Ca<sub>3</sub>SbBr<sub>2</sub>Cl in P4/mmm, #123
functional: GW (G0W0@HSE06)
calculated band gap: 3.71 eV

WTaCN in P-6m2, #187
functional: hybrid DFT (HSE06)
calculated band gap: 0.00 eV

AlGa<sub>2</sub>InP<sub>4</sub> in I-42m, #121
functional: TM
calculated band gap: 1.59 eV

AlCuTe<sub>2</sub> in I-42d, #122, at 0.5 GPa
functional: hybrid DFT (HSE06)
calculated band gap: 2.24 eV
measured: AlCuTe2 (I-42d) at ambient pressure: band gap 2.18 eV (single crystal, 80 K, absorption edge from transmission and reflection)

Al<sub>2</sub>MoNaF<sub>6</sub> in Fm-3m, #225, at the lattice parameters of NaMoTl<sub>2</sub>F<sub>6</sub>
functional: r2SCAN+rVV10
calculated band gap: 1.20 eV

Pt<sub>2</sub>CaSrGe<sub>6</sub> in Amm2, #38
functional: PBEsol+U
calculated band gap: 0.00 eV

ordered GaP<sub>0.5</sub>Sb<sub>0.5</sub> in Cm, #8
functional: HSEsol
calculated band gap: 0.60 eV

Al<sub>2</sub>GaBP<sub>4</sub> in Pm, #6
functional: DFT (PBEsol)
calculated band gap: 0.80 eV

PdMn<sub>3</sub>As in P-4m2, #115
functional: hybrid DFT (HSE06)
calculated band gap: 0.00 eV

Bi<sub>3</sub>Ba<sub>2</sub> in C2/m, #12
functional: hybrid DFT (HSE06)
calculated band gap: 0.00 eV
measured: Bi3Ba2 (Immm): band gap 0 eV (a metal, no gap)

PtSn<sub>2</sub>S<sub>3</sub>Se<sub>3</sub> in Cm, #8, at 1 GPa
functional: r2SCAN+rVV10
calculated band gap: 1.01 eV

MoZrSi<sub>2</sub> in P2<sub>1</sub>/m, #11
functional: DFT (LDA)
calculated band gap: 0.00 eV